DFT results

We ran PBE on ordered Hg0.5Mg0.5Se (P3m1) (P3m1 ordered phase, 25% dissimilar pairs) (remark: doubtful: it includes the strain energy of another functional's geometry) and found that its energy relative to the P63mc order is -7.345 meV/atom. We ran PET-MAD-S 1.6 (machine-learned potential) on Ag2ZnSnH8 (P3m1) and found that its volume is 14 Å³ per atom. When marcasite-type RuAs2 (Pnnm) is calculated with PBEsol, the volume is 17 Å³ per atom. As measured, it has a volume of 16.61 Å³/atom (diffraction). We ran PBEsol on InB2AlP4 (Amm2) (-1% uniaxial strain along [001]) and found that its volume is 17 Å³ per atom. When In2Ga5AlN8 (P3m1) ((0001) plane strained biaxially by +0.8%) is calculated with PBE, the computed band gap is 0.6 eV. We ran HSE06 on In2AlNP2 (P3m1) and found that its computed band gap is 0.0 eV. When Mg2TiSiO6 (R3) (+3% [0001] uniaxial strain) is calculated with r2SCAN (remark: doubtful: it includes the strain energy of another functional's geometry), the energy relative to the unstrained cell is 13.51 meV/atom. We ran LDA on LaScO3 (P3m1) and found that its energy of formation is -3.6 eV per atom. We ran PBE+D3(BJ) on Ca2CdSnF8 (P4mm) and found that its volume is 15 Å³ per atom. We ran MACE-MPA-0 (machine-learned potential) on rock-salt HfN (Fm-3m) ((001) plane strained biaxially by -1.5%) and found that its energy relative to the unstrained cell is 9.748 meV/atom and its mean in-plane stress, positive in tension is -9.317 GPa. We ran PBEsol on In3Al3P2As4 (Cm) ((010) plane strained biaxially by +1.6%) and found that its hole mass (harmonic mean over directions) is 0.133 m_e, its energy relative to the unstrained cell is 5.110 meV/atom and its mean in-plane stress, positive in tension is 2.082 GPa. When SiO2 (Pna2_1) ((001) plane strained biaxially by -3%) is calculated with PBE, the computed smallest direct gap is 5.728 eV. Experimentally, unstrained SiO2 (P42/mnm) has an optical gap of 8.75 eV (single crystal, 290 K, optical absorption threshold).